Calculated properties

| Crystal | Symmetry | System | Functional | Theoretical energy band gap [eV] | measured |
|---|---|---|---|---|---|
| PdSrCl<sub>4</sub> | I4/mcm | - | DFT (r2SCAN) | 1.14 | - |
| GaO | I4/mmm | - | hybrid DFT (HSE06) | 2.82 | - |
| TaAgGa | P4/nmm | - | r2SCAN+SOC | 0.00 | - |
| PdPt | Pmmn | - | hybrid DFT (HSE06) | 0.00 | - |
| RuLu<sub>2</sub>LiO<sub>6</sub> | P2<sub>1</sub>/c | -2.4% strain applied along the [010] axis | HISS | 3.22 | - |
| Cd<sub>7</sub>STe<sub>6</sub> | R-3m | - | hybrid DFT (HSE06) | 0.00 | - |
| K2PbSnSb2 | P3m1 | - | DFT (PBEsol) | 0.25 | - |
| Pd<sub>2</sub>LaMgLi | I-4m2 | -0.8% strain applied along the [100] axis | hybrid DFT (HSE06) | 0.00 | - |
| CdMg2S2Se | R3m | at 4 GPa | OFR2 | 1.96 | - |
| Ca2PF | Pmmn | - | GW (G0W0 from HSE06) | 2.63 | - |
| Pb<sub>2</sub>Pd | I4/mcm | lattice fixed to that of PdIn<sub>2</sub> | DFT (r2SCAN) | 0.00 | unstrained Pb2Pd (I4/mcm): band gap 0 eV (a metal, no gap) |
| ZnHgPb<sub>2</sub>S<sub>4</sub> | P3m1 | - | AM05 | 1.12 | - |
| PNO | I2<sub>1</sub>2<sub>1</sub>2<sub>1</sub> | - | WC | 5.21 | - |
| D1a Ni<sub>4</sub>W | - | -1.2% strain applied along the [110] axis | DFT (r2SCAN) | 0.00 | - |
| BiMg<sub>4</sub>SbN<sub>6</sub> | Cm | - | evGW@r2SCAN | 2.37 | - |
| Ga<sub>2</sub>In | I4/mmm | lattice fixed to that of InSn<sub>2</sub> | hybrid DFT (HSE06) | 0.00 | - |